DFT results

Compound  Space group  Case  Theory  Remark  Result  expt.
rhombohedral GaAlAsBi  R3m  -  DFT (PBE)  -  atomic volume 28 A^3/atom  -
graphite (carbon)  P6$_3$/mmc  2D slab, 1 layer  DFT (r2SCAN)  doubtful  work function Φ 4.3 eV  C (graphene, P63/mmc): work function = 4.6 eV (monolayer)
tetragonal ordered AlAs$_{0.5}$Sb$_{0.5}$  P$\bar{4}$m2  Sn-on-Sb substitution (Sn$_{Sb}$), 1 in 8  revTPSS  -  theoretical width of the largest electronic gap close to E$_F$ 0.518 eV; theoretical highest occupied to lowest unoccupied eigenvalue gap 0.000 eV  -
(110)-oriented tetragonal InLiO surface  P4/mmm  4.3 Å film  DFT (PBE)  -  DOS near E$_F$ (about ±0.2 eV) 0.212 states/eV per atom  -
4H-zinc(II) sulfide  -  neutral F at an interstitial site (F$_{i}$), under +2.4% of biaxial strain in the (0001) plane, 32-atom cell  DFT (PBE)  -  largest host-atom relaxation distance 0.186 Å  -
hexagonal Hf$_2$N$_2$S  P6$_3$/mmc  As-on-S substitution (As$_{S}$), 1 in 6  DFT (PBEsol)  -  cell parameter a 3.557 Å; c 12.76 Å; mean distance between the dopant and its 12 nearest neighbours 2.971 Å; volume change per atom 1.049 %  -
zinc blende aluminum monophosphide  -  -  PET-MAD-S 1.6+D3(BJ) (machine-learned potential)  -  G$_{VRH}$ 48.20 GPa; E$_{Hill}$ 120.9 GPa; c$_{11}$ 124.7 GPa; c$_{12}$ 60.79 GPa; c$_{44}$ 63.51 GPa; Poisson's ratio (Hill) 0.255  -
Cd2SiGeAs4  I-4  neutral Si vacancy, 32-atom cell, from the pure elements  DFT-LDA  doubtful: it includes the strain energy of another functional's geometry  ΔE$_f$ 3.1 eV  -
hexagonal NaCuAs  P6$_3$/mmc  -  DFT (PBE)  doubtful  DOS near E$_F$ (about ±0.4 eV) 0.550 states/eV per atom  -
orthorhombic ZrW$_6$  Fmmm  -  EAM (force field)  -  atomic volume 17 A^3/atom  -
monoclinic WMoSSe$_3$  Cm  2D slab, 2 layers  r2SCAN+D3(BJ)  -  average nearest-neighbour interatomic distance 2.465 Å; thickness between the outermost atoms 9.952 Å; avg. interlayer spacing 6.539 Å  -
orthorhombic FeNiB$_2$  Pmn2$_1$  -  PET-OMat-S (machine-learned potential)  -  atomic volume 8 A^3/atom  -
SnGeTe2  Cm  (010) surface, 4.3 Å film  hybrid DFT (HSE06)  -  conduction band minimum below the vacuum level 3.7 eV  -
Nb3S3Te2Se  -  sheet  DFT (r2SCAN)  -  formation enthalpy -0.9 eV atom⁻¹  -
(11$\bar{2}$0)-oriented rhombohedral ordered In$_{0.5}$Ga$_{0.5}$Te surface  R$\bar{3}$m  6.3 Å film  DFT (PBEsol)  -  DOS near E$_F$ (about ±0.2 eV) 0.278 states/eV per atom  -
(11$\bar{2}$0)-oriented rhombohedral AuCrO$_2$ surface  R$\bar{3}$m  6.1 Å film  vdW-DF-C09  -  conduction band minimum below the vacuum level 4.2 eV  -
cubic triiron silicide  Pm$\bar{3}$m  -  SevenNet-0 (machine-learned potential)  -  formation enthalpy -0.3 eV atom⁻¹  Fe3Si (Fm-3m): formation enthalpy = -0.21 eV/atom
(110)-oriented γ-titanium monoaluminide surface  P4/mmm  6.0 Å film  DFT (PBE)  -  average nearest-neighbour interatomic distance 2.794 Å; geometric slab thickness excluding atomic radii 3.946 Å; shortest interatomic distance d$_{min}$ 2.783 Å  -
SnSSe  -  sheet  r2SCAN+D3(BJ)  -  theoretical band gap 1.3 eV  -
trigonal TiSiC$_2$  P3m1  -  MACE-MPA-0 (machine-learned potential)  -  atomic volume 12 A^3/atom  -
triclinic ScGaGeSiO$_7$  P1  -  DFT (PBEsol)  -  G$_{VRH}$ 62.53 GPa; E$_{Hill}$ 164.4 GPa; maximum zone-centre vibrational frequency of the computational cell 1045 cm^-1; Poisson's ratio (Hill) 0.315; longitudinal wave velocity of the polycrystalline aggregate 7.272 km s⁻¹; speed of sound (shear waves, polycrystal) 3.780 km s⁻¹  -
In3Ga3Al2As8  Pm  -  DFT (PBEsol)  -  Ga$_3$AlAs$_4$–In$_3$AlAs$_4$ mixing energy (Pm endmembers as reference) 7.399 meV/atom  -
monoclinic Sn$_2$Si$_3$C$_4$Ge  Cm  neutral Ge antisite on the Si site (Ge$_{Si}$) (site 2 of 3), 30-atom cell, from the pure elements  DFT (PBE)  -  ΔE$_f$ 1.0 eV  -
L12 MnNi$_3$  Pm$\bar{3}$m  neutral Ni vacancy (V$_{Ni}$), 32-atom cell, Mn-rich  DFT (PBE)  -  ΔE$_f$ 1.7 eV  -